Computed values

In experiments on HfRh3 (Pm-3m), the volume is 14.96 Å³/atom (diffraction). When the Hf-Rh compound HfRh3 (space group R-3m, rhombohedral) is calculated with r²SCAN, the atomic volume is 15.0 Å³ per atom.
We ran LDA on BaCa2P2 (barium calcium phosphide) (space group P-3m1, trigonal) (+3% uniaxial strain along [11-20]) and found that its atomic volume is 29.3 Å³ per atom.
When the Mg-Mn-Co compound MgMnCo2 (space group P4/mmm, tetragonal) is calculated with HSE06 (remark: doubtful: it relaxed to a cell whose proportions differ from the given one's by over 8%), the bulk modulus is 67 GPa.
When V5RuSi2 (vanadium ruthenium silicide) (space group P-4m2, tetragonal) is calculated with BEEF-vdW, the atomic volume is 12.9 Å³ per atom.
We ran r²SCAN on ordered Ga0.8Al0.2As (space group Imm2, orthorhombic) (remark: without LO-TO splitting) and found that its top zone-centre optical mode is 365 1/cm.
We ran GGA-PBEsol on V6Mo3ZnW2 (space group Immm) and found that its elastic Debye temperature θD is 393.2 K.
When CoN (cobalt mononitride) (space group F-43m, cubic) (at 6 GPa) is calculated with r²SCAN (remark: without LO-TO splitting), the top zone-centre optical mode is 666 1/cm.
When gamma-titanium aluminide (space group P4/mmm, tetragonal) is calculated with optB88-vdW, the near-Fermi-level density of states (DOS, window half-width ≈ 0.2 eV) is 0.926 states/eV per atom and the Fermi velocity averaged over the Fermi surface is 3.589 10⁵ m/s.
When AuGaS2 (gold gallium sulfide) (space group I-42d, tetragonal) is calculated with PBEsol+SOC, the E_form is -0.37 eV/atom.
When VNO5 (space group P4/nmm, tetragonal) is calculated with evGW0@r2SCAN, the computed Eg (direct) is 3.844 eV.
When the Sc-Hf-Ti compound ScHf3Ti2 (space group Amm2, orthorhombic) is calculated with PET-OMAD-S (machine-learned potential), the E_form is 0.04 eV/atom.
When the Cr-Fe-Ni compound CrFe4Ni (space group F-43m, cubic) is calculated with GGA-PBEsol (remark: doubtful; without LO-TO splitting), the top zone-centre optical mode is 416 1/cm.
When VGeP (space group P4/nmm, tetragonal) is calculated with revTPSS, the near-Fermi-level density of states (DOS, window half-width ≈ 0.2 eV) is 0.294 states/eV per atom.
When In2AlAs2Bi (space group Cm, monoclinic) (on the lattice of In2AlAs2Sb) is calculated with PET-OMat-S (machine-learned potential), the lowest optical phonon frequency at Γ (imaginary shown as negative) is 33.61 1/cm.
When Ta3Ti2CN4 (space group P-6m2, hexagonal) is calculated with HSE06, the near-Fermi-level density of states (DOS, window half-width ≈ 0.2 eV) is 0.213 states/eV per atom, the near-EF spin polarization is 49.77 % and the maximum spin magnetic moment on a single atom is 0.449 μB.
When the Ni-Au-Sn compound Ni5AuSn6 (space group R-3, rhombohedral) (at 12 GPa) is calculated with r²SCAN, the lowest optical phonon frequency at Γ (imaginary shown as negative) is 72.00 1/cm.
We ran r²SCAN on Mg2CdZnO4 (space group Cm) (+1% biaxial strain in the (001) plane) and found that its static εr is 7.7.
When BaZn2GeSi (space group I4mm, tetragonal) is calculated with HSE06 (remark: without LO-TO splitting), the top zone-centre optical mode is 313 1/cm.
When ordered CdS0.25Se0.5Te0.25 (space group R3m, rhombohedral) (+1% biaxial strain in the (10-10) plane) is calculated with Stillinger-Weber (force field), the energy difference ΔE with respect to the unstrained lattice is 1.749 meV per atom and the ⟨σ∥⟩ (tension positive) is 0.958 GPa.
When HfZrS2Te2 (space group Cm) (+1% biaxial strain in the (100) plane) is calculated with r2SCAN+D3(BJ), the longest S bond length in the first coordination shell is 2.571 Å and the relative change in the (100) interplanar spacing is -0.498 %.
When Pt3Pd (space group Pm-3m) (on the lattice of Pt3Ag) is calculated with GGA-PBEsol, the lowest optical phonon frequency at Γ (imaginary shown as negative) is 118.9 1/cm, the electron-phonon coupling constant λ is 0.467 and the electronic MFP λe (T = 300 K) is 5.643 nm.
When BaMg2As2 (barium magnesium arsenide) (space group C2/m, monoclinic) is calculated with HSE12, the computed VBM–CBM gap is 1.88 eV.
We ran HSE12s on Na2BiInS4 (sodium bismuth indium sulfide) (space group P2/m, monoclinic) (on the lattice of Na2BiInSe4) and found that its computed Eg (direct) is 2.573 eV.
Experimentally, Ta2Al (P42/mnm) has a formation enthalpy of -0.118 eV/atom (298 K, Knudsen effusion mass spectrometry). We ran HSE06 on Ta2Al (space group P-62m) and found that its E_form is -0.09 eV/atom.